* tetragonal barium lanthanum zinc selenide (BaLa2ZnSe5) in No. 140: DFT (r2SCAN) static dielectric constant κ 22.4
* tetragonal silver cadmium indium sulfide (AgCd2InS4) in No. 121, 6 GPa: SevenNet-l3i5+D3(BJ) (machine-learned potential) (remark: without LO-TO splitting) ω_max(Γ) 341 1/cm
* tetragonal Rb2Li2SeTe in No. 99: MS-PBEl (remark: doubtful) orientationally averaged effective hole mass (harmonic average) 0.958 m₀
* monoclinic lanthanum scandium tantalum oxide (LaScTa2O8) in No. 5: DFT (PBEsol) me* 1.41 m₀
* KCN in Pmmn: hybrid DFT (HSE06) a-axis length 4.236 Å, b-axis lattice constant 6.175 Å, c-axis lattice parameter 5.307 Å, ρ 1.558 g cm⁻³, nearest-neighbor distance averaged over all atoms 1.736 Å [experiment: a = 4.187 Å (45 K, time-of-flight neutron powder diffraction, on the paper's own axes); KCN (cubic, Fm-3m): density 1.52 g/cm³ (298 K)]
* trigonal lithium titanium nitride (Li2TiN2) in No. 164, uniaxial [1-100] strain of +1.2%: rev-vdW-DF2 average volume per atom 9.0 A^3/atom
* orthorhombic indium gallium sulfide (InGaS2) in No. 31, uniaxial [010] strain of -0.8%: DFT-LDA computed minimum direct band gap 1.779 eV
* HfZr3Pd2 in P4mm: DFT (r2SCAN) E_f -0.51 eV/atom
* monoclinic potassium sodium tin oxide (K2Na2SnO4) in No. 12, same cell size and shape as K2Na2PbO4: GW (G0W0@r2SCAN) computed electronic band gap 2.75 eV
* orthorhombic Zr3Ge3Ta2C2 in No. 69: DFT (PBEsol) density of states within about 0.4 eV of the Fermi energy 0.738 states/eV per atom, G_VRH 38.94 GPa, Young's modulus E in the Hill approximation 106.7 GPa, Γ-point frequency of the computational cell's topmost phonon branch 633.0 1/cm, Poisson's ratio νH in the Hill approximation 0.370, longitudinal sound velocity vl (polycrystalline) 4.585 km s⁻¹
* orthorhombic osmium antimonide (OsSb4) in No. 20: DFT (r2SCAN) average volume per atom 25.7 A^3/atom
* Ba2LaS3 in P-3m1: PET-OMat-S (machine-learned potential) E_f -2.08 eV/atom